Simulation summary

Within HSE06, delafossite copper indium oxide (space group R-3m) is found to have an absolute Raman efficiency of the dominant line above 50 cm⁻¹ at the HSE06 level of 19.1 10⁻⁹ per cm and steradian, a HSE06 differential Raman cross section per unit volume summed over all non-LO lines above 50 cm⁻¹ of 32.0 10⁻⁹ per cm and steradian, an integrated intensity of the strongest Raman mode normalized to the total spectral area, calculated with HSE06 of 60 % and a maximum phonon frequency ω_max at Γ (HSE06, no NAC) of 675 1/cm. Experimentally, it has a highest zone-centre phonon of 678 cm⁻¹ (3-layer polytype, powder, Raman). Within HSE06+D3, SeCl2 (space group P212121) is found to have an absolute Raman efficiency of the dominant line above 50 cm⁻¹ at the HSE06 level of 1927.8 10⁻⁹ per cm and steradian, a HSE06 differential Raman cross section per unit volume summed over all non-LO lines above 50 cm⁻¹ of 10955.7 10⁻⁹ per cm and steradian, an integrated intensity of the strongest Raman mode normalized to the total spectral area, calculated with HSE06 of 18 % and a maximum phonon frequency ω_max at Γ (HSE06, no NAC) of 407 1/cm. Within HSE06+D3, rhombohedral ScGeTe3 (space group R-3) (remark: relaxed again to a c axis 7% shorter than its try's) is found to have an absolute Raman efficiency of the dominant line above 50 cm⁻¹ at the HSE06 level of 13537.4 10⁻⁹ per cm and steradian, a HSE06 differential Raman cross section per unit volume summed over all non-LO lines above 50 cm⁻¹ of 34865.9 10⁻⁹ per cm and steradian, an integrated intensity of the strongest Raman mode normalized to the total spectral area, calculated with HSE06 of 39 % and a maximum phonon frequency ω_max at Γ (HSE06, no NAC) of 310 1/cm.